Simulation summary

1. Se1 Te1 W1 (space group No. 164), 2D sheet, 3 monolayers: PBE+rVV10L (remark: doubtful) electron affinity 3.84 eV
2. GeSiO4 (space group I41md), (110) surface, 4.3 Å film: PBEsol+D3(BJ) electron affinity 5.44 eV
3. NaLi2H3 (space group P-3m1), (10-10) surface, 7.9 Å film: LDA electron affinity 1.21 eV
4. 4H-tin diselenide (space group No. 186), 2D sheet, 1 monolayer: PBE+D3(BJ) electron affinity 5.20 eV; vs measured: SnSe2 (P-3m1): electron affinity = 5.18 eV (n-type)
5. β-silicon nitride (0001), 7.3 Å thick film: LDA electron affinity 4.33 eV; vs measured: Si3N4 (amorphous): electron affinity = 2.1 eV
6. SnSSe, sheet: LDA (remark: doubtful) electron affinity 5.58 eV
7. C1 S1 Si1 Zn1 (11-20) (space group No. 160), 8.2 Å thick film: PBEsol+D3(BJ) electron affinity 4.01 eV
8. Al1 Ga3 In2 N6 (10-10) (space group No. 157), 14.8 Å thick film: optB88-vdW electron affinity 4.24 eV
9. beta-NaFeO2-type zinc germanium nitride (010), 12.8 Å thick film: GGA-PBEsol electron affinity 4.39 eV
10. sodium chloride (110), 9.9 Å thick film: r²SCAN+D3(BJ) electron affinity 1.40 eV; vs measured: NaCl (Fm-3m): electron affinity = 0.8 eV (published photoelectric threshold minus luminescence-excitation gap)
11. Bi1 Sb3 Se6, antimony-site titanium (site 1 of 3) in a sheet, on 1 of 6 sublattice sites: r²SCAN (remark: doubtful) electron affinity 4.78 eV
12. CdCl2 (space group R-3m), sheet, 3 layers: GGA-PBE electron affinity 4.33 eV
13. B2 Fe1 Ni1 (010) (space group No. 11), 7.5 Å thick film: GGA-PBEsol (remark: doubtful) electron affinity 5.29 eV
14. ordered AlP0.4As0.6 (100) (space group No. 119), 4.0 Å thick film: HSE06 electron affinity 3.41 eV
15. ordered Sc0.6Ga0.4N (100) (space group No. 12), 18.0 Å thick film: PW91 electron affinity 3.18 eV
16. double perovskite MgLa2TiO6 (010), 8.4 Å thick film: GGA-PBEsol electron affinity 2.83 eV
17. Cd1 S1 Se1 Sn1 (space group No. 160), 2D sheet, 3 monolayers: rev-vdW-DF2 (remark: doubtful) electron affinity 4.58 eV
18. B1 magnesium sulfide (001), 13.1 Å thick film: r²SCAN electron affinity 2.42 eV
19. Al1 As3 In2 (100) (space group No. 119), 8.4 Å thick film: r²SCAN electron affinity 3.88 eV
20. galena (PbS) (space group Fm-3m), (001) surface, 11.8 Å film: HSEsol electron affinity 3.12 eV; vs measured: PbS (Fm-3m): electron affinity = 4.6 eV (300 K)
21. boron nitride (space group No. 187), 2D sheet, 3 monolayers: HSE06@PBE electron affinity 0.83 eV; vs measured: BN (cubic, F-43m): electron affinity = -0.3 eV
22. ordered CdSe0.5Te0.5 (11-20) (space group No. 156), 6.7 Å thick film: r²SCAN electron affinity 3.76 eV
23. zinc oxide, (10-10)-oriented slab, ~11 Å thick: GGA-PBE electron affinity 4.93 eV
24. NiAs-type MgTe (space group P63/mmc), (10-10) surface, 14.5 Å film: LDA electron affinity 5.07 eV